According to PBE, ordered Mg$_{0.25}$Hg$_{0.75}$S$_{0.75}$Se$_{0.25}$ (Pm, monoclinic) ((001) plane strained biaxially by -2%) has a d$_{max}$ from Hg to its first coordination shell of 2.666 Å and a strain perpendicular to the (001) plane of 2.198 %.
In the lab, Li2O (Fm-3m) shows a volume of 8.19 Å³/atom (diffraction). According to r²SCAN, alpha-Li$_{2}$O has an atomic volume of 8.0 Å^3/atom.
At the HSE06@PBE level, vaterite CCaO$_{3}$ (Ama2 model) (at 5 GPa) shows a calculated smallest direct gap of 7.112 eV.
According to LDA+SOC, NbPtSe$_{2}$Te$_{2}$ (P2/m, monoclinic) has a D(E) averaged from about 0.2 eV below to about 0.2 eV above E$_{F}$ of 0.737 states/eV per atom.
According to PBEsol, AgCo$_{2}$ (I4/mmm, tetragonal) ((001) plane strained biaxially by -1.2%) has a net magnetic moment μ of 1.06 μB/atom.
At the PBE level, C$_{3}$Si$_{2}$Sn (P3m1, trigonal) shows a CBM effective mass of 0.31 m_0.
According to r²SCAN, Mg3Zn2Cd3Se8 (Pm) has a hole conductivity effective mass (directional harmonic mean) of 0.419 m_0.
At the MS2 level, a nanosheet of GeSc$_{2}$SeTe$_{3}$ (remark: doubtful) shows an IP of 4.84 eV.
At the r²SCAN level, SrAl2B2O7 (R32) shows a CBM effective mass of 0.54 m_0.
At the PBE+D3(BJ) level, beta-InSe (P6$_{3}$/mmc, hexagonal) (at 2 GPa) shows an elastic stiffness c33 of 68.58 GPa and an elastic stiffness c44 of 13.34 GPa.
At the PET-MAD-S 1.6 (machine-learned potential) level, NaPSr (P$\bar{6}$2m, hexagonal) ((0001) plane strained biaxially by -1%) (remark: without LO-TO splitting) shows an ω$_{max}$(Γ) of 257 cm^-1.
At the PBEsol level, ordered MgS$_{0.5}$Se$_{0.5}$ (P$\bar{4}$m2, tetragonal) shows a wavenumber of the lowest-lying optical phonon at the Brillouin zone centre (negative if imaginary) of 96.48 cm^-1, an average high-frequency dielectric constant of 4.436, a polarization-averaged long-wavelength refractive index of 2.106 and a birefringence n$_{∥}$ − n$_{⊥}$ relative to the optic axis of 0.002.
According to PBE, Al$_{7}$MoPt$_{3}$W (P312, trigonal) ((11$\bar{2}$0) plane strained biaxially by -4.5%) has a D(E) averaged from about 0.4 eV below to about 0.4 eV above E$_{F}$ of 0.439 states/eV per atom, a strain-induced change in total energy of 54.64 meV/atom and an average of the two in-plane principal stresses (tension taken as positive) of -13.43 GPa.
According to PBE+D3(BJ), ordered In$_{0.5}$Al$_{0.25}$Ga$_{0.25}$S$_{0.25}$Se$_{0.75}$ (P3m1, trigonal) (-0.8% uniaxial deformation along [1$\bar{1}$00]) has a hole conductivity effective mass (directional harmonic mean) of 0.263 m_0, a strain-induced change in total energy of 0.382 meV/atom and an applied uniaxial stress (σ > 0 for tension) of -0.557 GPa.
According to PBEsol, wurtzite BeO (+3% uniaxial deformation along [0001]) has a strain-induced change in total energy of 8.126 meV/atom and an applied uniaxial stress (σ > 0 for tension) of 12.88 GPa.
At the r²SCAN level, L11 CuPt (at 12 GPa) shows an atomic volume of 13.0 Å^3/atom.